DFT results

| crystal | space group | system | theory | remark | V/N [Å³/atom] | experimental value |
|---|---|---|---|---|---|---|
| In7AlP6As2 | Pm | - | MACE-MPA-0+D3(BJ) (machine-learned potential) | - | 26 | - |
| WO2 | P63/mmc | - | PBE+D3(BJ) | - | 12 | WO2 (P21/c): volume = 11.09 Å³/atom (diffraction) |
| BiGaS3 | P21/m | - | PET-OMat-S (machine-learned potential) | - | 27 | - |
| L12 FeNi₃ | - | -1% biaxial strain parallel to (001) | CHGNet 0.3.0 (machine-learned potential) | - | 11 | unstrained FeNi3 (Pm-3m): volume = 11.14 Å³/atom (diffraction) |
| Ge4STe3 | Pm | +2% uniaxial strain along [001] | rev-vdW-DF2 | - | 27 | - |
| B₂NAs | P-6m2 | - | vdW-DF-C09 | - | 13 | - |
| BaPbH₆ | R-3m | at p = 4 GPa | MACE-MPA-0 (machine-learned potential) | - | 13 | - |
| Fe₅Co₃ | C2/m | -1.2% biaxial strain parallel to (001) | MEAM (force field) | - | 11 | - |
| BiSbTe₄ | P-6m2 | - | PBE+D3(BJ) | - | 31 | - |
| SnMoS₄ | Imma | at p = 1.5 GPa | DFT (PBEsol) | - | 21 | - |
| FeCuSi₄ | R-3m | - | DFT (r2SCAN) | - | 13 | - |
| ScGe₂TaO₆ | Fm-3m | at p = 3 GPa | DFT (r2SCAN) | - | 13 | - |
| PdNiAs | P-62m | - | optB88-vdW | - | 14 | - |
| GaAl₃As₄ | Cc | - | DFT (PBEsol) | - | 23 | - |
| Cd₄ZnS₃Se₂ | R3m | - | MACE-MPA-0 (machine-learned potential) | - | 27 | - |
| Na2O | Fm-3m | - | revPBE+D3 | - | 15 | volume = 14.25 Å³/atom (diffraction) |
| ScBN₂ | Cm | +1% biaxial strain parallel to (001) | CHGNet 0.3.0 (machine-learned potential) | - | 10 | - |
| BiVC₂ | P6₃mc | +2.4% biaxial strain parallel to (0001) | SevenNet-0+D3(BJ) (machine-learned potential) | doubtful: it relaxed to a cell whose proportions differ from the given one's by over 8% | 15 | - |
| MnFe₂CoNi₈ | P4/mmm | uniaxial [001] strain of -1.5% | MEAM (force field) | - | 11 | - |
| In3GaAlN5 | R3m | - | MACE-MPA-0+D3(BJ) (machine-learned potential) | - | 14 | - |
| CuAu-ordered Ga₂PAs | P-4m2 | - | GFN1-xTB (tight binding) | - | 23 | - |
| hcp Cd | P63/mmc | - | DFT (PBE) | - | 22 | volume = 21.59 Å³/atom (diffraction) |
| Si5GeSb8 | Pm | - | DFT (PBE) | - | 33 | - |
| Mg2STe | P4/mmm | - | PET-OMAD-S (machine-learned potential) | - | 22 | - |
| AlTaO₄ (aluminum orthotantalate) | C2/m | -1.5% biaxial strain parallel to (001) | PET-MAD-S 1.6+D3(BJ) (machine-learned potential) | - | 11 | unstrained AlTaO4 (C2/m): volume = 11.73 Å³/atom (diffraction) |
| CdSnPAs | R3m | - | DFT (PBEsol) | - | 27 | - |
| Ti2TaVSi4 | Pmm2 | +0.5% biaxial strain in the (001) plane | DFT (PBE) | - | 15 | - |
| YFeCu | Imma | - | CHGNet 0.3.0 (machine-learned potential) | - | 16 | - |
| MgAl₂SiO₆ | P-6m2 | at p = 3 GPa | PET-MAD-S 1.6 (machine-learned potential) | - | 9 | - |
| CuZnAlP₂ | Pmmm | - | PBE+D3(BJ) | - | 17 | - |
| SiC (carborundum) | Cc | - | DFT (LDA) | - | 11 | SiC (24-layer polytype, R3m): volume = 10.37 Å³/atom (diffraction) |
| FeSi (iron monosilicide) | P6₃/mmc | - | MACE-MPA-0 (machine-learned potential) | - | 15 | - |